First-principles data

BaAl4O7 (C2/c, no. 15), substitutional Zn impurity at the Al site (site 2 of 2), 1 in 8 | r2SCAN meta-GGA | calculated widest gap in the density of states around E_F: 4.194 eV | calculated occupied-unoccupied gap: 0.000 eV
GeSi5 (C2, no. 5) | GFN1-xTB (tight binding) | calculated widest gap in the density of states around E_F: 0.274 eV | calculated occupied-unoccupied gap: 0.274 eV
lanthanum diselenide (Pma2, no. 28), substitutional As impurity at the Se site (site 4 of 4), 1 in 16 | TASK | calculated widest gap in the density of states around E_F: 0.677 eV | calculated occupied-unoccupied gap: 0.000 eV [experimental value: LaSe2 (P21/c): band gap 1.06 eV (film, optical transmission)]
KLi6BiO6 (R-3m, no. 166), neutral O vacancy, 28-atom cell | HSE12s | calculated widest gap in the density of states around E_F: 2.000 eV | calculated occupied-unoccupied gap: 2.000 eV